Calculated properties

r²SCAN run on CsNa2LaBi2 (space group Pbcm) finished: net magnetization = 0.00 μB per atom
a fit to the RPA's screening (on r²SCAN's bands) run on germanium dioxide (GeO2) (space group C2/m, No. 12) finished: screening parameter μ = 1.35 Å⁻¹
HSE06 run on dicalcium hexaborate (Ca2B6O11) (space group P4bm, No. 100) finished: computed direct gap Eg^dir = 8.73 eV
r²SCAN run on WO2 (space group P21/m), no spin finished: formation energy from the elements = -1.85 eV atom⁻¹ [experiment: WO2 (P21/c): formation enthalpy = -2.037 eV/atom (298 K, Kubaschewski thermochemical tables)]
r²SCAN run on Mo5Si2 (space group Pmm2, No. 25) finished: D_calc = 8.78 g/cm³, decomposition energy ΔEd (compound minus competing phases) = 42 meV/atom, E_coh per atom = 5.66 eV atom⁻¹, density of states at the Fermi level = 0.47 per eV per atom
r²SCAN run on BiMn3O6 (space group P-1, No. 2) finished: D_calc = 6.71 g/cm³, decomposition energy ΔEd (compound minus competing phases) = 61 meV/atom, E_coh per atom = 4.75 eV atom⁻¹
r²SCAN run on cadmium pyroantimonate (Cd2Sb2O7) (space group P21, No. 4) finished: formation energy from the elements = -1.42 eV atom⁻¹
r²SCAN+rVV10 run on NaGaSe2 (110) surface (space group I4/mcm, No. 140) finished: γ_surf = 0.31 J/m2
HSE06 run on Rb3Fe2GaO6 (space group P21, No. 4) finished: net magnetization = 0.00 μB per atom
G0W0 from HSE06 with spin-orbit coupling run on Hg4Te3S (space group P-43m), start: HSE06 finished: G0W0 class margin = 0.37 eV, E_inv (G0W0, negative for inverted bands) = -0.37 eV, lasting inversion energy from one-shot GW = -0.37 eV
r²SCAN+U run on BaNiInO4 (space group Cc) (remark: the magnetic order is undecided) finished: maximum local magnetic moment = 1.70 μB, net magnetization = 0.00 T, energy advantage of parallel spin alignment over the best alternative arrangement = 0.0 meV per magnetic atom
HSE06 run on tellurite (tellurium dioxide) finished: computed direct gap Eg^dir = 3.29 eV [experiment: optical gap = 3.7 eV (optical absorption)]